First-principles data

DFT (r2SCAN) run on Pd7AgCuSn3 (Imm2) finished: mean atomic volume = 16 A^3/atom
hybrid DFT (HSE06) run on Ag3NbO4 (I-42m) finished: mean atomic volume = 17 A^3/atom
hybrid DFT (HSE06) run on Ni2Pt2Fe3Mn3 (P4mm), under an applied pressure of 3 GPa finished: magnetic moment = 2.3 μB per atom
hybrid DFT (HSE06) run on Sr2Y2O5 (P4/mmm) finished: computed smallest direct gap = 3.918 eV, median energy of optical excitations = 9.380 eV
AM05 run on SrLa2Se2F4 (I4/mmm) finished: computed band gap Eg = 1.3 eV
PBEsol+SOC run on Ti2CoSe4 (C2/m) finished: mean density of states in a window of roughly ±0.2 eV centred on EF = 0.604 states/eV per atom, maximum site-projected spin moment = 0.372 μB, max. abs. orbital moment on a single atom = 0.029 μB
DFT (PBEsol) run on MnAgCuAl (F-43m) finished: mL (most magnetic element) = 0.002 μB
hybrid DFT (HSE06) run on Zn3Mg3Ni4Sr2 (P2/m) (remark: doubtful: it includes the strain energy of another functional's geometry) finished: heat of formation = -0.1 eV atom⁻¹
DFT (r2SCAN) run on CrMgRbCl6 (P312), AFM, alternating (10-10) planes finished: volumetric mass density = 2.454 g/cm^3, mean NN distance = 2.476 Å
MACE-MPA-0+D3(BJ) (machine-learned potential) run on C13H9NSe (P212121), under an applied pressure of 2 GPa finished: mean atomic volume = 10 A^3/atom [expt.: C13H9NSe (P212121) at ambient pressure: volume = 10.91 Å³/atom (163 K, diffraction)]
PET-OMat-S (machine-learned potential) run on TiNb2Ir4Al (R-3m) (remark: without LO-TO splitting) finished: maximum zone-center phonon frequency (no LO-TO splitting) = 384 cm^-1
MACE-MPA-0 (machine-learned potential) run on SnBe2GeAs4 (I-4) finished: Hill shear modulus = 35.74 GPa, VRH Young's modulus = 90.55 GPa, C11 = 95.46 GPa, C12 = 44.93 GPa, C13 = 49.23 GPa, C33 = 106.3 GPa
r2SCAN+D3(BJ) run on O (Cmcm) finished: mean atomic volume = 11 A^3/atom
hybrid DFT (HSE06) run on Pt2GaSn (Fdd2) finished: mean density of states in a window of roughly ±0.4 eV centred on EF = 0.282 states/eV per atom
DFT (r2SCAN) run on Al4SiS4 (Cc) finished: heat of formation = -0.4 eV atom⁻¹
SCAN+rVV10 run on CrTi3HfC5 (R3m), (0001) plane strained biaxially by -2.25% finished: mean density of states in a window of roughly ±0.2 eV centred on EF = 0.255 states/eV per atom, elastic strain energy = 19.12 meV atom⁻¹, average in-plane stress (tensile positive) = -13.55 GPa
SevenNet-l3i5 (machine-learned potential) run on CoFe2YC (P4/mmm) finished: mean atomic volume = 12 A^3/atom
SevenNet-0 (machine-learned potential) run on FeIr2Ge (Fm-3m) finished: mean atomic volume = 14 A^3/atom
hybrid DFT (HSE06) run on cubic PbZrO3 (Pm-3m) (remark: doubtful: it includes the strain energy of another functional's geometry) finished: heat of formation = -2.5 eV atom⁻¹
DFT (r2SCAN) run on ZrGeO4 (Cmmm) finished: bulk elastic modulus = 228 GPa [expt.: ZrGeO4 (I41/a): bulk modulus = 238 GPa (high-pressure angle-dispersive powder X-ray diffraction)]
optB88-vdW run on CuNi4La2Si3 (P-4m2), (110) plane strained biaxially by -0.5% finished: mean density of states in a window of roughly ±0.2 eV centred on EF = 0.694 states/eV per atom
DFT (r2SCAN) run on NiMnFe8 (P3m1) finished: mean density of states in a window of roughly ±0.2 eV centred on EF = 1.041 states/eV per atom, spin polarisation in the vicinity of the Fermi level = -73.82 %, maximum site-projected spin moment = 3.562 μB
DFT (PBEsol) run on Cu2Pt4Se3S3 (P3m1), fixed Pt4Ag2Se3S3 cell finished: mean density of states in a window of roughly ±0.4 eV centred on EF = 0.370 states/eV per atom
DFT (PBEsol) run on WN (P63mc), -0.8% biaxial strain in the (0001) plane (remark: doubtful) finished: elastic strain energy = 2.544 meV atom⁻¹